formula  space group  case  method  remark  result  experiment
Cr₃MoNbC₂  Cm, No. 8  +1% [001] uniaxial strain  r²SCAN  -  V/N 11 Å3/atom  -
C₃H₉ClPb  P2₁/m, No. 11  -  r2SCANh  -  calculated E_g 5.0 eV  -
SrHOCl  P6₃mc, No. 186  +2.25% (11-20) biaxial strain  MACE-MPA-0 (machine-learned potential)  -  ΔE vs. the undeformed cell 3.497 meV atom⁻¹; average in-plane stress (tensile positive) 1.247 GPa  -
HNiOCl  Cm, No. 8  spiral order, spins rotating in 120° steps  PBEsol  -  largest single-site spin moment (m_max) 1.460 Bohr magnetons; energy measured from the state obtained with initially parallel spins -10.95 meV per Ni atom  -
Cu₂PtSc₃  P4/mmm, No. 123  -  MACE-MPA-0 (machine-learned potential)  -  V/N 17 Å3/atom  -
Ni2AgPb  P4/mmm  -  MACE-MPA-0 (machine-learned potential)  -  bulk modulus B 100 GPa  -
Be₃HgS₃Te  P3m1, No. 156  -  MACE-MPA-0 (machine-learned potential)  -  bulk modulus B 75 GPa  -
La₄As₂SSe₂  C2/m, No. 12  -2% [010] uniaxial strain  PBEsol  -  D(E) averaged from about 0.2 eV below to about 0.2 eV above E_F 0.401 states/eV per atom; ΔE vs. the undeformed cell 2.418 meV atom⁻¹; uniaxial stress (tension positive) -1.373 GPa  -
C2BiO3  C2/m  -  MVS  -  direction-averaged hole mass m_h (harmonic mean) 0.669 m_e  -
Cd₄Pb₂Se₃Te₃  Cm, No. 8  -  HSE06  -  calculated E_g 1.5 eV  -
CrGaSe3  P21/m  spins alternating (010) planes  HSE06  -  calculated direct gap E_g,dir 1.705 eV; largest single-site spin moment (m_max) 3.158 Bohr magnetons  -
Hg₇CdS₆Se₂  P3m1, No. 156  -  MACE-MPA-0 (machine-learned potential)  -  bulk modulus B 46 GPa  -
Ni₄CaSrF₁₂  C2/m, No. 12  +1% (001) biaxial strain  r²SCAN  -  largest single-site spin moment (m_max) 1.757 Bohr magnetons; ΔE vs. the undeformed cell 0.570 meV atom⁻¹; average in-plane stress (tensile positive) 0.966 GPa  -
Mn₃Si (trimanganese silicide)  P6₃/mmc, No. 194  -  HISS  not the ground state  D(E) averaged from about 0.2 eV below to about 0.2 eV above E_F 0.328 states/eV per atom; spin polarization near the Fermi level -11.52 %; largest single-site spin moment (m_max) 3.489 Bohr magnetons  Mn3Si (DO3, Fm-3m): ordered moment 0.19 μB (for Mn, A,C site)
Ni₄VTa  Pmmn, No. 59  -  PET-OMat-S (machine-learned potential)  without LO-TO splitting  highest optical phonon frequency at Γ 298 cm-1  -
CuY  Cmcm, No. 63  -  PBEsol  -  bulk modulus B 73 GPa  CuY (Pm-3m): bulk modulus 70.5 GPa (single crystal, from single-crystal elastic constants)
SnGeS₄  P-42c, No. 112  -  MACE-MPA-0 (machine-learned potential)  -  V/N 27 Å3/atom  -
Be₃MgGe₄P₈  C2, No. 5  -1.5% (001) biaxial strain  r²SCAN  -  V/N 18 Å3/atom  -
MgScCuZn  P-43m  -  HSE06  -  D(E) averaged from about 0.4 eV below to about 0.4 eV above E_F 0.386 states/eV per atom  -
Mg₂SiO₄ (magnesium orthosilicate)  Cmc2₁, No. 36  -  PBEsol  -  V/N 9 Å3/atom  Mg2SiO4 (Pnma): volume 10.37 Å³/atom (295 K, diffraction)
Ir₇Ru  Fm-3m, No. 225  -  PBEsol+DMFT  -  long-time d-shell moment in the paramagnet (maximum over sites) 0.133 Bohr magnetons; highest instantaneous on-site magnetic moment of the d electrons 1.574 Bohr magnetons; quasiparticle mass enhancement 1.036  -
Fe₂BaAs₄O₁₄  C2/c, No. 15  -  HSE06  not the ground state  largest single-site spin moment (m_max) 4.223 Bohr magnetons  -
BiSc₃O₇  Cmcm, No. 63  lattice fixed to that of Y₃BiO₇  PBEsol  -  electron effective mass m* 0.62 m_e  -
Pb₅Ba  P6/mmm, No. 191  -  r2SCAN+rVV10  -  D(E) averaged from about 0.2 eV below to about 0.2 eV above E_F 0.459 states/eV per atom  -